Computed values

yttrium monotelluride (P6̄m2, No. 187) by PET-OMAD-S (machine-learned potential) (remark: without LO-TO splitting) => ω_max(Γ) 186 1/cm
AlRhRuTa (P4mm, No. 99) by DFT-PBEsol => Debye temperature from elastic constants 387.8 K
Cd₂CaSb₂ (P3̄m1, No. 164) by DFT-PBEsol (remark: without LO-TO splitting) => ω_max(Γ) 165 1/cm
indium mononitride, +2.4% biaxial strain in the (0001) plane by DFT-PBEsol => lattice parameter a 3.616 angstrom, unit-cell edge length c 5.590 angstrom, volumetric mass density 6.759 g/cc, mean nearest-neighbour distance 2.173 angstrom, shortest In–X distance (X in the first shell) 2.173 angstrom, distance from indium to the furthest atom in its first coordination sphere 2.179 angstrom; vs measured: unstrained InN (hexagonal, P63mc): density 6.88 g/cm³ (298 K); unstrained InN (wurtzite, P63mc): a = 3.548 Å (298 K)
AgAu₅ (R32, No. 155) by DFT-PBEsol => volume per atom 17 Å³ per atom
delafossite copper indium oxide (R3̄m, No. 166) by GW (G₀W₀@PBE) => calculated band gap 1.5 eV
marcasite iron ditelluride by DFT-PBEsol => lowest optical-branch frequency at the BZ center (negative for an imaginary mode) 114.9 1/cm
rhombohedral tetraaluminium tricarbide, at 10 GPa by PET-OMAD-S (machine-learned potential) => modulus of rigidity (Hill average) 111.8 GPa, Hill-averaged Young's modulus 282.5 GPa, elastic tensor component C11 358.1 GPa, elastic tensor component C12 173.7 GPa, elastic tensor component C13 77.66 GPa, elastic tensor component C33 418.3 GPa
ZnMg₂Te₃ (I4̄m2, No. 119) by DFT (LDA) => calculated min. direct gap 1.772 eV
Ga₂CuIr (P4/mmm, No. 123) by DFT-PBEsol => enthalpy of formation -0.2 eV atom⁻¹
Si₄Ge₃C (P4̄3m, No. 215) by PET-OMAD-S (machine-learned potential) => modulus of rigidity (Hill average) 49.52 GPa, Hill-averaged Young's modulus 127.2 GPa, maximum zone-centre phonon frequency ω_max of the modelled cell 572.9 1/cm, mixing energy relative to SiC and SiGe in the F4̄3m structure 223.2 meV atom⁻¹, polycrystalline Poisson's ratio ν (Hill average) 0.285, empirically estimated Vickers hardness 7.478 GPa
CsCl-type RuV by DFT (r2SCAN) => volume per atom 13 Å³ per atom; vs measured: volume 13.37 Å³/atom (diffraction)